Calculated properties

InBN₂ (110) surface [I-42d], 6.3 Å thin film | DFT-HSE06 | computed minimum direct energy gap 2.166 eV
SrInAlGe₂ (11-20) surface [P3m1], 4.4 Å thin film | DFT (LDA) | computed minimum direct energy gap 0.452 eV
GaAlAsSb (010) surface [Pmc2₁], 14.4 Å thin film | DFT-HSE06 | computed minimum direct energy gap 0.929 eV
BaSn₂O₃ [C2/c] | HISS+SOC | computed minimum direct energy gap 2.530 eV | hole eff. mass (directional harmonic avg.) 0.713 m0
TlF3 [Pnma], (010) surface, 7.1 Å film | DFT-r2SCAN | computed minimum direct energy gap 2.581 eV
TlCl (001) surface [Fm-3m], 12.7 Å thin film | DFT-HSE06 | computed minimum direct energy gap 3.925 eV; vs lab value: bulk TlCl (Pm-3m): smallest direct gap = 3.42 eV
Ta₂W₃S₈Se₂ [Cm], 2D slab, 1 layer thick | DFT (LDA) | computed minimum direct energy gap 0.301 eV
TiGeN2O [Cc], (010) surface, 12.0 Å film | HISS | computed minimum direct energy gap 3.792 eV
Tl₃In₂I₅ (100) surface [C2/m], 14.0 Å thin film | HISS (remark: doubtful: the cells may differ in a second way, such as a distortion that only some of them made, so their differences needn't come from the stated change) | computed minimum direct energy gap 2.937 eV
In₂GaAlTe₄ (100) surface [I-42m], 8.3 Å thin film | N12 | computed minimum direct energy gap 0.651 eV
CeSiO₄ (110) surface [I4₁/amd], 9.9 Å thin film | HSEsol | computed minimum direct energy gap 3.397 eV
Al5NP3As [Imm2], (100) surface, 3.8 Å film | rMS-RPBEl | computed minimum direct energy gap 1.517 eV
Tl2HgGeTe4 [I-42m], (100) surface, 12.5 Å film | HISS+SOC | computed minimum direct energy gap 1.087 eV
MoO₂Cl₂ [Pmc2₁], 2D slab, 2-layer slab | DFT-HSE06 | computed minimum direct energy gap 3.311 eV
beta-SrCN2 [R-3m], (11-20) surface, 3.9 Å film | DFT-HSE06 | computed minimum direct energy gap 4.079 eV
MgPb6S7 [C2/m] | HSEsol | computed minimum direct energy gap 1.263 eV | hole eff. mass (directional harmonic avg.) 0.269 m0
MgSnP (0001) surface [R-3m], 9.1 Å thin film | DFT-HSE06 | computed minimum direct energy gap 0.762 eV
In₄AlAs₂Sb₃ (100) surface [Imm2], 4.4 Å thin film | DFT (LDA) | computed minimum direct energy gap 0.988 eV
Mo5S7SeTe2 [Cm], sheet, 2 layers | r2SCAN+D3(BJ) | computed minimum direct energy gap 1.459 eV
Mg₂SnSiP₄ (100) surface [I-4], 11.6 Å thin film | N12-SX | computed minimum direct energy gap 1.690 eV
InClBr₂ [C2], 2D slab, 2-layer slab | HSEsol | computed minimum direct energy gap 4.287 eV
Ag₂SnS₂Te [Cmc2₁] | HISS | computed minimum direct energy gap 1.614 eV | hole eff. mass (directional harmonic avg.) 0.347 m0
α-UO3 [P-3m1] | HISS+SOC | computed minimum direct energy gap 3.738 eV; vs lab value: UO3 (P21): band gap = 2.17 eV (experimental value quoted from Idriss)
SnGe3Se3Te [R3m] | BEEF-vdW | computed minimum direct energy gap 0.517 eV
Ca₂CdBi₂ (100) surface [Cmc2₁], 9.5 Å thin film | DFT-r2SCAN | computed minimum direct energy gap 0.645 eV
CuPS (010) surface [Pnma], 3.5 Å thin film | DFT (LDA) | computed minimum direct energy gap 1.229 eV
Al5P2AsSb2 [Imm2], (100) surface, 8.2 Å film | HISS+SOC | computed minimum direct energy gap 1.972 eV
ordered Mg₀.₂₅Zn₀.₇₅O (010) surface [P2₁/m], 6.0 Å thin film | DFT (LDA) | computed minimum direct energy gap 0.632 eV; vs lab value: Mg0.25Zn0.75O (alloy, wurtzite, P63mc): band gap = 3.8 eV (film, 300 K, optical absorption)
InAs (001) surface [P4₂/mnm], 4.3 Å thin film | HSEsol | computed minimum direct energy gap 2.314 eV; vs lab value: bulk InAs (zincblende, F-43m): band gap = 0.35 eV (300 K)
Ag2GeSSe2 [Cmc21], (100) surface, 18.2 Å film | DFT-PBEsol | computed minimum direct energy gap 0.496 eV
HgZn₄S₃Te₂ [R3m] | DFT-HSE06 | computed minimum direct energy gap 0.950 eV
GeTe2 [I-42d] | DFT-HSE06 | computed minimum direct energy gap 0.820 eV